Simulation summary

Compound & Space group & Case & Functional & Remark & Result & experimental value \\
\hline
CaK2Br4 & #139 & - & LDA & - & computed smallest direct gap 3.747 eV & - \\
rock salt YN & - & +1.5% uniaxial strain along [001] & LDA & doubtful: the gap is so narrow that the bands may be crossed or inverted & computed band gap 0.06 eV & unstrained YN (Fm-3m): band gap 1.5 eV \\
Co5Ga4Al & P4/mmm & -1.5% uniaxial strain along [110] & r2SCAN & - & energy relative to the unstrained cell 2.316 meV/atom; uniaxial stress, positive in tension -4.037 GPa & - \\
ordered BaZn3.5Cd0.5 & #115 & -2% uniaxial strain along [110] & PBEsol & - & density of states within about 0.2 eV of the Fermi level 0.701 states/eV per atom; energy relative to the unstrained cell 0.516 meV/atom; uniaxial stress, positive in tension -0.359 GPa & - \\
V3NbO8 & #10 & - & PET-OMat-S (machine-learned potential) & - & bulk modulus 190 GPa & - \\
Co4Au & I4/m & spins alternating (001) planes & HISS & - & computed band gap 0.00 eV & - \\
TaMo4N4 & #87 & - & PET-OMat-S (machine-learned potential) & without LO-TO splitting & top optical phonon 574 cm⁻¹ & - \\
Co6Hf4Mg3Li & #6 & - & vdW-DF2 & - & volume 16.8 Å³ per atom & - \\
Cu5Pt4Co3 & #156 & on the lattice of Co3Ag4Cu5 & HSE06 & doubtful: the cell isn't fully relaxed & computed band gap 0.00 eV & - \\
WTaO5 & #15 & - & GAM & doubtful: it relaxed to a cell whose proportions differ from the given one's by over 8% & energy of formation -1.87 eV per atom & - \\
ordered Sc3Te0.5Se0.5 & #38 & +3% biaxial strain in the (001) plane & PET-OMAD-S (machine-learned potential) & - & volume 22.5 Å³ per atom & - \\
Pb2CaB6O12 & R-3 & -1.5% biaxial strain in the (0001) plane & HSE06+BSE & - & binding energy of the lowest direct exciton 0.833 eV; refractive index at 589 nm with excitons 1.994 & - \\
Rb3KZn2Pb2 & Pm & - & r2SCAN & - & lattice constant a 6.905 Å; lattice constant b 6.689 Å; lattice constant c 7.190 Å; density 4.413 g/cm³; mean distance to the nearest neighbour 3.236 Å; β of the conventional cell 107.7 ° & - \\
RhCo2Pt2Al5 & P4/mmm & - & MACE-MPA-0 (machine-learned potential) & - & volume 13.2 Å³ per atom & - \\
CuLi7 & #47 & - & HSEsol & doubtful: the k-mesh, or the interpolation on it, may be too coarse & density of states within about 0.2 eV of the Fermi level 0.344 states/eV per atom & - \\
C8H8N18O8 & #2 & -1% biaxial strain in the (001) plane & r²SCAN+D4 & doubtful & mean electron mass 8.87 electron masses & - \\
ScPO4 & #180 & - & evGW@r²SCAN & - & computed smallest direct gap 9.460 eV & - \\
CO2 & #167 & at 4 GPa & HSE06+D3 & without LO-TO splitting & top optical phonon 2493 cm⁻¹ & CO2 (alpha-CO2 (cubic), Pa-3): highest zone-centre phonon 2344 cm⁻¹ (film, 65 K, infrared transmission spectroscopy) \\
Co3V2 & #63 & - & PBEsol & - & energy of formation -0.15 eV per atom & - \\
SrGeF6 & #166 & - & HSE06 & - & energy of formation -3.19 eV per atom & - \\
Au3Sc2Y & #123 & - & LAK & - & computed band gap 0.00 eV & - \\
Co8Ru & #139 & - & PBEsol & - & volume 10.8 Å³ per atom & - \\
LiHg2TlTe4 & I-42m & - & SG4 & - & bulk modulus 30 GPa & - \\
Ni5VAs & #123 & - & r2SCAN & - & volume 12.0 Å³ per atom & - \\
AlCoU & #189 & +2.25% biaxial strain in the (0001) plane & r2SCAN & doubtful & density of states within about 0.2 eV of the Fermi level 0.719 states/eV per atom; spin polarisation near the Fermi level 2.84 % & - \\
SnMg6O8 & #225 & - & PBEsol & - & energy of formation -2.56 eV per atom & - \\
CoIn3Ni4 & P4/mmm & - & r2SCAN & - & volume 14.2 Å³ per atom & - \\
dolomite (MgCaC2O6) & - & +0.8% uniaxial strain along [11-20] & PBEsol & - & static permittivity 8.0 & unstrained MgCaC2O6 (dolomite, R-3): static permittivity 6.8 \\
UGeSe & #139 & - & HSE06 & - & net moment 0.66 μB per atom & - \\
Na5FCl4 & #139 & on the lattice of Ag5FCl4 & r2SCAN & - & computed smallest direct gap 5.120 eV & - \\
Al3InAs3P & #38 & +3% shear strain between [100] and [001] & HSE06 & - & mean distance to the nearest neighbour 2.451 Å; shortest distance from In to its first shell of neighbours 2.557 Å; longest distance from In to its first shell of neighbours 2.583 Å & - \\
AlNbO4 & P21212 & +1% biaxial strain in the (100) plane, other dimensions held & HSE06 & - & computed band gap 3.78 eV & - \\